formula & space group & system & functional & remark & result & experiment \\
\hline
hexagonal VTaB4 & P6/mmm & at the lattice parameters of ScVB4 & LDA & - & density of states within about 0.2 eV of the Fermi level 0.458 states/eV per atom & - \\
LaNi2Ga & R-3m & - & GGA-PBEsol & without LO-TO splitting & highest zone-center phonon frequency 250 cm-1 & - \\
tetragonal HgRb2O2 & I4/mmm & - & PET-OMat-S+D3(BJ) (machine-learned potential) & - & mean lattice thermal conductivity at 300 K 1.565 W/(m K); lattice thermal conductivity across the c axis at 300 K 1.214 W/(m K); lattice thermal conductivity along the c axis at 300 K 2.267 W/(m K); mean lattice thermal conductivity at 300 K with a single isotope of each element 1.569 W/(m K) & - \\
Pb4SnSTe4 & R-3m & - & PET-OMat-S (machine-learned potential) & - & bulk modulus 40 GPa & - \\
cubic Cu3N & Pm-3m & - & r²SCAN & - & volume 14 Å³/atom & volume 13.87 Å³/atom (diffraction) \\
orthorhombic TiTaGe2Si2 & Amm2 & - & PET-MAD-S 1.6 (machine-learned potential) & - & shear modulus (Hill average) 89.94 GPa; Young's modulus (Hill average) 221.9 GPa; Poisson's ratio (Hill average) 0.233; longitudinal speed of sound in a polycrystal 5.712 km/s; transverse speed of sound in a polycrystal 3.369 km/s; elastic Debye temperature 450.4 K & - \\
cubic InCoPtSc & F-43m & - & rev-vdW-DF2+SOC & - & density of states within about 0.2 eV of the Fermi level 0.356 states/eV per atom; largest spin moment on one atom 1.117 μB; largest orbital moment on one atom, in size 0.050 μB & - \\
hexagonal GdHBr2 & P63/mmc & - & rVV10 & without LO-TO splitting & highest zone-center phonon frequency 1072 cm-1 & - \\
ReFePd & P3m1 & - & r²SCAN & not the ground state; doubtful & volume 13 Å³/atom & - \\
rhombohedral ZnGaScO4 & R3m & under biaxial strain of +0.75% in the (0001) plane & r²SCAN & - & strain normal to the (0001) plane -0.695 % & - \\
rhombohedral Ga4InSb5 & R3m & at 4.5 GPa & GGA-PBEsol & - & lowest optical phonon at the zone centre (negative if imaginary) 21.83 cm⁻¹ & - \\
trigonal Ga5InP3Sb3 & P3m1 & at 2 GPa & r²SCAN & - & volume 25 Å³/atom & - \\